{"formula": "SnO2", "sg": "Cc", "experimental value": "SnO2 (P42/mnm): volume = 11.92 Å³/atom (diffraction)", "xc": "DFT (PBEsol)", "volume [Å³ per atom]": 22}
{"formula": "Al5N2P2Sb", "sg": "R3m", "xc": "DFT (PBEsol)", "volume [Å³ per atom]": 17}
{"formula": "Be2ScWS3O3", "sg": "P1", "xc": "DFT (PBEsol)", "volume [Å³ per atom]": 13}
{"formula": "alpha-Sn", "sg": "Fd-3m", "experimental value": "volume = 34.19 Å³/atom (diffraction)", "xc": "DFT-LDA", "volume [Å³ per atom]": 33}
{"formula": "Ra2AsI", "sg": "R-3m", "xc": "PET-MAD-S 1.6 (machine-learned potential)", "volume [Å³ per atom]": 47}
{"formula": "Ga4BSb5", "sg": "I-4m2", "xc": "PET-OMat-S+D3(BJ) (machine-learned potential)", "volume [Å³ per atom]": 26}
{"formula": "argon", "sg": "Pm-3n", "xc": "rVV10", "remark": "doubtful: two programs disagree under rVV10", "volume [Å³ per atom]": 37}
{"formula": "BiSb3Se6", "sg": "Pm", "xc": "SCAN+rVV10", "volume [Å³ per atom]": 28}